Simulation summary

Ba2SrP2O8 (space group R-3m) was studied in DFT-PBEsol, where its lattice constant a equals 5.513 Å, its lattice constant c equals 20.60 Å, its density equals 5.073 g/cm³ and its mean distance to the nearest neighbour equals 1.782 Å.
NaCl-type yttrium monosulphide was studied in PET-OMAD-S (machine-learned potential), where its volume equals 20 Å³ per atom. Measurements on it find a volume of 20.65 Å³/atom (diffraction).
spinel trisilicon tetranitride was studied in DFT-PBE, where its volume equals 8 Å³ per atom. In experiments on Si3N4 (P63/m), the volume is 10.40 Å³/atom (295 K, diffraction).
intermetallic Au5Sn (space group R32) (under biaxial strain of -1.5% in the (0001) plane) was studied in DFT-PBE, where its strain normal to the (0001) plane equals 1.762 %.
CaH2 (space group P42/mnm) (at 16 GPa) was studied in GW (G0W0 from PBE), where its calculated band gap equals 3.5 eV.
Within DFT (LDA), FeNiSi2O6 (space group R-3) (remark: doubtful: it includes the strain energy of another functional's geometry) is found to have a formation energy of -1.9 eV per atom.
Within BLYP, cubic perovskite potassium trifluoromanganate (space group Pm-3m) (under biaxial strain of -1% in the (001) plane) is found to have a largest spin moment on one atom of 4.447 μB. In experiments on unstrained KMnF3 (perovskite, Pm-3m), the ordered moment is 5.1 μB (for Mn, neutron diffraction).
Within LAK, ordered W0.5Mo0.5O3 (space group Cmcm) (ε_biax = -4.5% in the (001) plane, all other strains zero) is found to have a calculated smallest direct gap of 0.832 eV.
rock-salt lithium chloride (space group Fm-3m) was studied in DFT-PBE (remark: doubtful), where its hole mass (harmonic mean over directions) equals 1.188 m_e.
TiSiO4 (titanium orthosilicate) (space group P2) was studied in MACE-MPA-0 (machine-learned potential), where its volume equals 17 Å³ per atom.
Within PET-OMat-S (machine-learned potential), the strontium manganese molybdenum oxide Sr2MnMoO6 (space group Fm-3m) (at 4.5 gigapascals) is found to have a volume of 13 Å³ per atom. Experiment gives Sr2MnMoO6 (P21/c) at ambient pressure a volume of 12.81 Å³/atom (diffraction).
ordered Hg0.5Zn0.5S (space group P6_3mc) was studied in vdW-DF2, where its formation energy equals -0.6 eV per atom.